First-principles data

compound & symmetry & case & functional & result & experimental value \\
\hline
hafnium monosilicide (HfSi) & Cmmm, orthorhombic & - & r2SCAN & density 9.817 g/cm³; mean distance to the nearest neighbour 2.702 Å; lattice constant a 3.868 Å; lattice constant b 4.788 Å; lattice constant c 3.774 Å; mean distance from the Hf site to its 12 nearest neighbours 2.943 Å & HfSi (FeB type, Pnma): density 10.27 g/cm³ \\
lithium cyanide (LiCN) & Cc, monoclinic & under an applied pressure of 0.5 GPa & PBEsol & density 1.324 g/cm³; mean distance to the nearest neighbour 1.488 Å; mean distance from the Li site to its 8 nearest neighbours 2.499 Å & LiCN (orthorhombic, Pnma) at ambient pressure: density 1.0755 g/cm³ \\
Hf$_3$Cd$_2$O$_8$ & C2/m, monoclinic & - & r2SCAN & density 8.183 g/cm³; mean distance to the nearest neighbour 2.082 Å; lattice constant a 10.74 Å; lattice constant b 6.380 Å; lattice constant c 5.450 Å; β of the conventional cell 105.2 ° & - \\
PdPt$_3$Ge$_4$ & Pm, monoclinic & - & r2SCAN & density 12.46 g/cm³; mean distance to the nearest neighbour 2.486 Å; lattice constant a 5.772 Å; lattice constant b 3.681 Å; lattice constant c 6.163 Å; β of the conventional cell 90.09 ° & - \\
Na2InScSe4 & I-4 & - & PBEsol & density 3.664 g/cm³; mean distance to the nearest neighbour 2.641 Å; lattice constant a 6.810 Å; lattice constant c 10.19 Å; mean distance from the Sc site to its 4 nearest neighbours 2.550 Å & - \\
CaYPt2Ga & Imm2 & - & r2SCAN & density 9.400 g/cm³; mean distance to the nearest neighbour 2.745 Å; lattice constant a 4.260 Å; lattice constant b 5.650 Å; lattice constant c 8.644 Å; mean distance from the Pt site to its 10 nearest neighbours 2.901 Å & - \\
BiTl$_4$Cu$_4$Cs$_4$Sb$_3$ & R3m, rhombohedral & - & PBEsol & density 6.972 g/cm³; mean distance to the nearest neighbour 2.988 Å; lattice constant a 8.964 Å; lattice constant c 22.36 Å; mean distance from the Cu site to its first shell of neighbours 2.779 Å & - \\
La$_2$C$_2$P$_4$ClF & Pm, monoclinic & - & HSE06 & density 3.634 g/cm³; mean distance to the nearest neighbour 2.002 Å; lattice constant a 6.551 Å; lattice constant b 4.622 Å; lattice constant c 7.423 Å; β of the conventional cell 102.5 ° & - \\
cubic perovskite NbBaO$_3$ & - & - & r2SCAN & density 6.707 g/cm³; mean distance to the nearest neighbour 2.219 Å; lattice constant a 4.099 Å; mean distance from the Nb site to its 6 nearest neighbours 2.050 Å & a = 4.039 Å (diffraction) \\
YAuSn2S4 & P2/m & - & r2SCAN & density 5.878 g/cm³; mean distance to the nearest neighbour 2.757 Å; lattice constant a 6.965 Å; lattice constant b 3.974 Å; lattice constant c 7.147 Å; β of the conventional cell 111.5 ° & - \\
Rh$_5$ScSb & P4/mmm, tetragonal & - & r2SCAN & density 9.905 g/cm³; mean distance to the nearest neighbour 2.674 Å; lattice constant a 3.947 Å; lattice constant c 7.332 Å; mean distance from the Rh site to its first shell of neighbours 2.745 Å & - \\
TeSe$_2$ & Pa$\bar{3}$, cubic & - & r2SCAN+D3(BJ) & density 5.929 g/cm³; mean distance to the nearest neighbour 2.797 Å; lattice constant a 6.839 Å; shortest distance from Te to another atom 2.797 Å & - \\